Simulation summary

formula & symmetry & case & functional & remark & result & experimental value \\
\hline
VO3 & #166 & - & HSE06 hybrid DFT & - & average DOS within approximately ±0.4 eV of the Fermi level 0.261 states/eV per atom; near-EF spin polarization -100 %; highest spin magnetic moment among all atomic sites 0.494 Bohr magnetons & - \\
MoTi3 & #74 & - & HSEsol & - & average DOS within approximately ±0.4 eV of the Fermi level 0.729 states/eV per atom & - \\
GaInMg2Ba & #42 & - & HSE06 hybrid DFT & - & average DOS within approximately ±0.4 eV of the Fermi level 0.463 states/eV per atom & - \\
MoVN2 & #149 & - & r2SCAN meta-GGA & - & average DOS within approximately ±0.4 eV of the Fermi level 0.460 states/eV per atom & - \\
Rh6Sm2BC & #225 & - & DFT (PBEsol) & - & average DOS within approximately ±0.4 eV of the Fermi level 1.846 states/eV per atom; near-EF spin polarization 76.65 %; highest spin magnetic moment among all atomic sites 5.182 Bohr magnetons; ΔE_mix vs. Pm-3m SmRh3C and Pm-3m SmRh3B -9.703 meV atom⁻¹ & - \\
V4SiSe8 & #216 & - & r2SCAN meta-GGA & - & average DOS within approximately ±0.4 eV of the Fermi level 0.365 states/eV per atom; near-EF spin polarization -41.30 %; highest spin magnetic moment among all atomic sites 1.063 Bohr magnetons & - \\
Sc5Nb2O12 & C2/m & - & r2SCAN meta-GGA & - & average DOS within approximately ±0.4 eV of the Fermi level 0.062 states/eV per atom & - \\
Ca2IrRhN2 & Pmmm & - & optB88-vdW & - & average DOS within approximately ±0.4 eV of the Fermi level 0.421 states/eV per atom & - \\
AlGa2Ni3 & #123 & - & HSE06 hybrid DFT & - & average DOS within approximately ±0.4 eV of the Fermi level 0.304 states/eV per atom & - \\
Be2SnPbSb4 & I-4 & - & PBEsol+D3(BJ) & - & average DOS within approximately ±0.4 eV of the Fermi level 0.125 states/eV per atom & - \\
ordered ScAgAl0.5In0.5 & #6 & - & OFR2 & - & average DOS within approximately ±0.4 eV of the Fermi level 0.668 states/eV per atom & - \\
InZr2C & #8 & - & optB86b-vdW & - & average DOS within approximately ±0.4 eV of the Fermi level 0.419 states/eV per atom & - \\
AlWTaTi & #99 & - & DFT (PBEsol) & - & average DOS within approximately ±0.4 eV of the Fermi level 0.567 states/eV per atom; Γ-point frequency of the computational cell's topmost phonon branch 331.4 cm^-1 & - \\
BaCaGa & P-1 & - & r²SCAN+SOC & - & average DOS within approximately ±0.4 eV of the Fermi level 0.711 states/eV per atom & - \\
MoSi5C6 & #156 & - & MS-PBEl & - & average DOS within approximately ±0.4 eV of the Fermi level 0.179 states/eV per atom & - \\
ordered Mg0.5Cd2.5Zn2Sn & #139 & - & DFT (PBEsol) & - & average DOS within approximately ±0.4 eV of the Fermi level 0.339 states/eV per atom; Γ-point frequency of the computational cell's topmost phonon branch 212.7 cm^-1 & - \\
L12 AlNi3 & - & - & r²SCAN+rVV10 & - & average DOS within approximately ±0.4 eV of the Fermi level 0.608 states/eV per atom; near-EF spin polarization -50.27 %; highest spin magnetic moment among all atomic sites 0.347 Bohr magnetons & ordered moment = 0.075 μB (cubic Cu3Au type (L1_2), for Ni, magnetisation) \\
Cr3NbC4 & #221 & - & HSE06 hybrid DFT & - & average DOS within approximately ±0.4 eV of the Fermi level 0.240 states/eV per atom; near-EF spin polarization 75.93 %; Hill-averaged shear modulus GH 158.1 GPa; Young's modulus E in the Hill approximation 394.5 GPa; Γ-point frequency of the computational cell's topmost phonon branch 656.8 cm^-1; highest spin magnetic moment among all atomic sites 2.497 Bohr magnetons & - \\
Nb3SeTe8 & #12 & [100], [010] shear strain component = +2.25% & rVV10 & - & average DOS within approximately ±0.4 eV of the Fermi level 0.725 states/eV per atom; elastic strain energy 0.448 meV atom⁻¹; τ_shear 0.224 GPa & - \\
Ga3AlYSr & #160 & - & DFT (PBEsol) & - & average DOS within approximately ±0.4 eV of the Fermi level 0.492 states/eV per atom; Hill-averaged shear modulus GH 44.01 GPa; Young's modulus E in the Hill approximation 107.9 GPa; Γ-point frequency of the computational cell's topmost phonon branch 289.0 cm^-1; ΔE_mix vs. F-43m SrYAl4 and F-43m SrYGa4 -9.750 meV atom⁻¹; isotropic Poisson ratio (VRH) 0.227 & - \\
HfMnFeP2 & F222 & - & HSE06 hybrid DFT & - & average DOS within approximately ±0.4 eV of the Fermi level 0.274 states/eV per atom; Γ-point frequency of the computational cell's topmost phonon branch 502.2 cm^-1 & - \\
Nb6Mo4CoRu & I4/mmm & - & r²SCAN+rVV10 & - & average DOS within approximately ±0.4 eV of the Fermi level 0.668 states/eV per atom; near-EF spin polarization 10.22 %; highest spin magnetic moment among all atomic sites 1.652 Bohr magnetons & - \\
InAlGa4N4SbP & #8 & - & r²SCAN+SOC & - & average DOS within approximately ±0.4 eV of the Fermi level 0.193 states/eV per atom & - \\
Ga2Au3CuCa4 & #8 & - & r²SCAN+D4+SOC & - & average DOS within approximately ±0.4 eV of the Fermi level 0.457 states/eV per atom; ΔE_mix vs. Immm Ca2Cu2Ga and Immm Ca2Au2Ga -11.61 meV atom⁻¹ & - \\
NdLaBa2N2 & #99 & - & HSE12 & - & average DOS within approximately ±0.4 eV of the Fermi level 0.564 states/eV per atom; near-EF spin polarization 39.50 %; highest spin magnetic moment among all atomic sites 2.831 Bohr magnetons & - \\
VCrB & Ima2 & - & HSE06 hybrid DFT & - & average DOS within approximately ±0.4 eV of the Fermi level 0.351 states/eV per atom; Γ-point frequency of the computational cell's topmost phonon branch 687.0 cm^-1 & - \\
ordered Si0.25Ge0.75S & #8 & - & DFT-LDA & - & average DOS within approximately ±0.4 eV of the Fermi level 0.061 states/eV per atom; Γ-point frequency of the computational cell's topmost phonon branch 525.4 cm^-1; ΔE_mix vs. Cmc21 SiS and Cmc21 GeS 2.046 meV atom⁻¹ & - \\
Al4Ga2N5P & #156 & (11-20) biaxial strain, ε = +2.25% & r²SCAN+rVV10 & - & average DOS within approximately ±0.4 eV of the Fermi level 0.051 states/eV per atom; elastic strain energy 13.31 meV atom⁻¹; average in-plane stress (tensile positive) 7.675 GPa & - \\
Nb7Hf2 & #12 & - & r²SCAN+D3(BJ) & - & average DOS within approximately ±0.4 eV of the Fermi level 1.291 states/eV per atom & - \\
A15 W3Si & - & - & PBEsol+SOC & - & average DOS within approximately ±0.4 eV of the Fermi level 0.427 states/eV per atom & - \\
Sr6Ag3AlSn2 & C2 & - & r²SCAN+D3(BJ)-ATM & - & average DOS within approximately ±0.4 eV of the Fermi level 0.627 states/eV per atom; ΔE_mix vs. Amm2 Sr2AgAl and Amm2 Sr2AgSn -4.915 meV atom⁻¹ & - \\
GaMn3N & #123 & - & DFT (PBEsol) & not the ground state; doubtful: the cells may be in different spin or electronic states, so their differences needn't come from the stated change & average DOS within approximately ±0.4 eV of the Fermi level 0.928 states/eV per atom; Γ-point frequency of the computational cell's topmost phonon branch 752.9 cm^-1; highest spin magnetic moment among all atomic sites 1.532 Bohr magnetons & GaMn3N (cubic, Pm-3m): ordered moment = 2.34 μB (for Mn, 4.2 K) \\